DD-PBE0 run on tungstenite (tungsten disulfide) in #194 finished: calculated band gap = 1.5 eV [measured: band gap = 1.35 eV (layer-type)]
DFT-HSE06 run on CaBiO₂Cl in #11 finished: calculated band gap = 4.6 eV
HSE06+D3 run on SbNS2Cl6 in Immm, at 1 GPa finished: calculated band gap = 2.8 eV
DFT-HSE06 run on KInO2 in P63/mmc finished: calculated band gap = 3.7 eV
PBEsol+DMFT run on iron diphosphide in #71 finished: calculated band gap = 0.0 eV [measured: FeP2 (C18, Pnnm): band gap = 0.4 eV]
HSE12 run on Ga₂STe₂ in #44, at 6 GPa finished: calculated band gap = 1.9 eV
LDA (VWN) run on FeNi₂MgN in #123 finished: calculated band gap = 0.0 eV
RS-DDH run on 2H-gallium phosphide, at 2 GPa finished: calculated band gap = 2.2 eV [measured: GaP (wurtzite, P63mc): band gap = 2.13 eV (nanostructure, 4 K)]
DFT-HSE06 run on AlGa₃P₄ in #38 finished: calculated band gap = 1.8 eV
DFT-HSE06 run on D022 TaNi3 in I4/mmm, +1.2% biaxial strain in the (100) plane finished: calculated band gap = 0.0 eV
LDA (VWN) run on HfZrTiSe₆ in #149 finished: calculated band gap = 0.0 eV
AK13 run on selenium in #12, at 4 GPa finished: calculated band gap = 0.0 eV [measured: Se (P3121) at ambient pressure: band gap = 1.8 eV (298 K)]
evGW0@r²SCAN run on Zn₆Te₅Se in #8 finished: calculated band gap = 2.1 eV
DFT (LDA) run on BaLuO₆Br in #149 finished: calculated band gap = 1.0 eV
DFT-HSE06 run on Ag₂CdGeS₂Se₂ in #5 finished: calculated band gap = 1.3 eV
GW (G0W0@r²SCAN) run on Al₂PSb in #160, at 1 GPa finished: calculated band gap = 1.0 eV